DFT results

We ran HSE06+D3 on TlI-type stannous sulfide and found that its theoretical band gap is 0.32 eV. When SnS (Pnma) is measured, the band gap is 1.07 eV. When LiNdO4Ti(201) surface (space group P4/nmm) is calculated with DFT (r2SCAN), the surface energy is 1.09 J/m2. We ran hybrid DFT (HSE06) on AsCuGa2S2 (space group I-4m2) and found that its complexity factor of the holes in HSE06 is 1.3, its hole mass in HSE06, in the lightest direction is 0.60 mₑ, its hole mass in HSE06, in the heaviest direction is 0.77 mₑ, its least vertical distance from the holes' band to the next, near its edge, in HSE06 is 0.03 eV, its assured complexity factor of the holes in HSE06 is 1.3 and its assured density-of-states mass of the holes in HSE06 is 0.76 mₑ. We ran r2SCAN, against HSE06's band edges on the phosphorus interstitial in beta-triboron silicide and found that its defect's donor level, below the conduction-band bottom is 0.72 eV, its defect's acceptor level, above the valence-band top is 1.46 eV and its defect's deepest level, from the nearer band edge is 0.89 eV. We ran DFT (r2SCAN) on Ag16Cu8O32OsP7(111) surface (space group P1) and found that its surface energy is 0.44 J/m2. We ran DFT (r2SCAN) on P4W (space group C2/c) and found that its density is 6.29 g/cm³, its cohesive energy is 4.60 eV/atom and its states at Fermi level is 0.08 per eV per atom. When UMoO5 (space group Pcca) is calculated with r2SCAN+U, the density is 7.04 g/cm³ and the energy above competing phases is -16 meV/atom. When Cu2In5Zr4(100) surface (space group P2/m) is calculated with DFT (r2SCAN), the adsorption energy of whole H2 in r2SCAN is -0.32 eV. We ran DFT (r2SCAN) on niobium(IV) oxide (space group I4_1/a) (treated as non-magnetic) and found that its bulk modulus is 229 GPa. In experiments on NbO2 (tetragonal, I41/a), the bulk modulus is 234.55 GPa (298 K, isothermal, Hill average from single-crystal constants, ultrasonic pulse). When Ga2Mg14O17 (space group Fmm2) is calculated with r2SCAN+U, the theoretical band gap is 2.76 eV. We ran r2SCAN+rVV10 on HgRbSb (space group P6_3/mmc) and found that its bulk modulus is 26 GPa. We ran DFT (r2SCAN) on TiPo (space group P63/mmc) and found that its volume is 26.2 Å³/atom. In experiments on it, the volume is 22.66 Å³/atom (diffraction).